Calculated properties

Compound; Space group; Method; Remark; ΔEf [eV per atom]; measured
Sr2ZnO3; P-3m1; rMS-RPBEl; -; -1.96; -
CdSnSTe; R3m; r²SCAN; doubtful: it includes the strain energy of another functional's geometry; -0.39; -
In2Au4SbBi; Cmme; rMS-RPBEl; doubtful: it includes the strain energy of another functional's geometry; -0.10; -
CsCl-type yttrium monoarsenide; Pm-3m; RPA@r2SCAN; -; -1.20; YAs (Fm-3m): formation enthalpy -324 kJ/mol, or -1.68 eV/atom (298 K, thermochemical tables)
Rb4IrO4; C2/m; vdW-DF-cx; doubtful: it includes the strain energy of another functional's geometry; -1.40; -
ordered In0.8Al0.2P0.4Sb0.6; C2; PBEsol; -; -0.15; -
CuGa2PS2; I-4m2; SCAN; doubtful: it includes the strain energy of another functional's geometry; -0.60; -
La4AuAg2In; R-3m; optB88-vdW; doubtful: it includes the strain energy of another functional's geometry; -0.45; -